First-principles data

trigonal Zr<sub>3</sub>S<sub>4</sub>Te<sub>2</sub> (P3m1)
functional: rev-vdW-DF2
density of states within about 0.2 eV of the Fermi level: 0.280 states/eV per atom

tetragonal TaFeBa<sub>2</sub>O<sub>6</sub> (P4/mmm), (001) in-plane biaxial strain of -0.8%
functional: GGA-PBEsol
remark: not the ground state
density of states within about 0.2 eV of the Fermi level: 0.232 states/eV per atom
spin polarisation near the Fermi level: -50.80 %
largest spin moment on one atom: 3.276 μB
energy relative to the unstrained cell: 1.964 meV/atom
mean in-plane stress, positive in tension: -2.766 GPa

monoclinic PtV<sub>5</sub> (C2/m)
functional: r2SCAN meta-GGA
density of states within about 0.2 eV of the Fermi level: 0.704 states/eV per atom
shear modulus (Hill average): 81.43 GPa
Young's modulus (Hill average): 217.6 GPa
Poisson's ratio (Hill average): 0.336
longitudinal speed of sound in a polycrystal: 5.971 km/s
transverse speed of sound in a polycrystal: 2.965 km/s

rhombohedral Pd<sub>3</sub>SeS<sub>5</sub> (R3), (0001) in-plane biaxial strain of +2%
functional: optB88-vdW
density of states within about 0.2 eV of the Fermi level: 0.357 states/eV per atom

tetragonal GaNi<sub>3</sub>Co<sub>4</sub> (I4/mmm), in the Pt<sub>4</sub>Ni<sub>3</sub>Ga lattice
functional: GGA-PBEsol
density of states within about 0.2 eV of the Fermi level: 1.710 states/eV per atom
spin polarisation near the Fermi level: -76.22 %
largest spin moment on one atom: 1.676 μB
orbital moment of the most magnetic element: 0.121 μB

monoclinic Fe<sub>2</sub>Nb<sub>2</sub>Sc<sub>2</sub>SiGe<sub>3</sub> (Cm)
functional: GGA-PBEsol
density of states within about 0.2 eV of the Fermi level: 0.706 states/eV per atom

ZrTaW2C4 (C2/m)
functional: MS2
density of states within about 0.2 eV of the Fermi level: 0.231 states/eV per atom

L21 Au<sub>2</sub>MnIn, in the MgMnAu<sub>2</sub> lattice
functional: GGA-PBEsol
density of states within about 0.2 eV of the Fermi level: 0.381 states/eV per atom
mean Fermi velocity: 8.300 10⁵ m/s
spin polarisation near the Fermi level: -24.37 %
largest spin moment on one atom: 3.689 μB

tetragonal ZrSe<sub>2</sub> (P4/nmm), in the PuSe<sub>2</sub> lattice
functional: MS-B86bl
density of states within about 0.2 eV of the Fermi level: 0.477 states/eV per atom

BaIr (Pnma)
functional: GGA-PBEsol
density of states within about 0.2 eV of the Fermi level: 0.451 states/eV per atom
energy relative to the R-3m structure: 43.17 meV/atom

V3RhPt4 (Amm2), at 16 GPa
functional: OFR2
density of states within about 0.2 eV of the Fermi level: 0.954 states/eV per atom

tetragonal AgPd<sub>2</sub>Mo (P4/mmm), under 16 GPa pressure
functional: HSEsol
density of states within about 0.2 eV of the Fermi level: 0.394 states/eV per atom
spin polarisation near the Fermi level: 86.15 %
largest spin moment on one atom: 2.416 μB

Ca2Al3Ga5 (Amm2), +3% biaxial strain in the (010) plane
functional: optPBE-vdW
density of states within about 0.2 eV of the Fermi level: 0.248 states/eV per atom
mean in-plane stress, positive in tension: 2.811 GPa

tetragonal Pd<sub>5</sub>Fe (P4/mmm)
functional: AM05
density of states within about 0.2 eV of the Fermi level: 1.320 states/eV per atom
spin polarisation near the Fermi level: -19.43 %
largest spin moment on one atom: 3.011 μB

monoclinic Ir<sub>2</sub>Ru<sub>3</sub>Si<sub>5</sub> (C2/m)
functional: r2SCAN meta-GGA
density of states within about 0.2 eV of the Fermi level: 0.152 states/eV per atom

monoclinic W<sub>2</sub>GePt<sub>3</sub> (Cm)
functional: GGA-PBEsol
density of states within about 0.2 eV of the Fermi level: 0.573 states/eV per atom

cubic Mo<sub>5</sub>Ti<sub>3</sub> (Im-3m)
functional: LDA (VWN)
density of states within about 0.2 eV of the Fermi level: 1.315 states/eV per atom

FePdS2 (P-6m2), at 4 GPa
functional: r2SCAN meta-GGA
density of states within about 0.2 eV of the Fermi level: 0.530 states/eV per atom
mean Fermi velocity: 3.963 10⁵ m/s
spin polarisation near the Fermi level: 31.52 %
largest spin moment on one atom: 2.478 μB

orthorhombic W<sub>7</sub>Ta (Immm)
functional: GGA-PBEsol
density of states within about 0.2 eV of the Fermi level: 0.381 states/eV per atom

tetragonal Mn<sub>2</sub>CaP<sub>2</sub> (I4/mmm), +1% biaxial strain in (001), no Poisson relaxation
functional: DFT-LDA
density of states within about 0.2 eV of the Fermi level: 0.797 states/eV per atom
spin polarisation near the Fermi level: -27.83 %
largest spin moment on one atom: 0.832 μB
observed: Mn2CaP2 (P-3m1): ordered moment = 4.2 μB (for Mn, give or take 0.5, at a low temperature, by neutron diffraction, on a single crystal)

tetragonal Zr<sub>2</sub>TiLiO<sub>6</sub> (I4/m)
functional: r2SCAN meta-GGA
density of states within about 0.2 eV of the Fermi level: 0.283 states/eV per atom

CsRbIrCl4Br2 (I-4m2), +3.6% biaxial strain in the (001) plane
functional: AM05
remark: doubtful: the average over energy may be far from the value at the Fermi level itself, and can even change the other way
density of states within about 0.2 eV of the Fermi level: 0.858 states/eV per atom

hexagonal ScTe (P6<sub>3</sub>/mmc), (0001) in-plane biaxial strain of -1%
functional: GAM
density of states within about 0.2 eV of the Fermi level: 0.623 states/eV per atom
energy relative to the unstrained cell: 0.826 meV/atom
mean in-plane stress, positive in tension: -0.447 GPa

rhombohedral CuS<sub>2</sub> (R-3m)
functional: r²SCAN+D3(BJ)
density of states within about 0.2 eV of the Fermi level: 0.588 states/eV per atom
mean Fermi velocity: 5.451 10⁵ m/s